Calculated properties

crystal & symmetry & case & method & V/N [Å³ per atom] & experiment \\
\hline
ZnO & - & - & PBE+D3 & 12.1 & volume = 11.90 Å³/atom (293 K, diffraction) \\
AlZrCN & P4/mmm & (001) plane strained biaxially by +1.5% & PBEsol & 11.3 & - \\
ordered Mg₀.₇₅Zn₀.₂₅O & P4/mmm & uniaxial strain ε = -1.2% along [001] & PBE & 9.7 & - \\
HfO₂ & Pca2₁ & (001) plane strained biaxially by -1.5% & PBE & 11.0 & unstrained HfO2 (P21/c): volume = 11.53 Å³/atom (diffraction) \\
WSSe & Cm & +0.8% biaxial strain in the (100) plane & GFN1-xTB (tight binding) & 18.1 & - \\
AlBAs₂ & P6̄m2 & - & vdW-DF-C09 & 22.5 & - \\
SnCdSe₂ & P4/mmm & - & PBE & 25.6 & - \\
Ti₂TaMoSi₄ & Pmm2 & - & PBE & 15.1 & - \\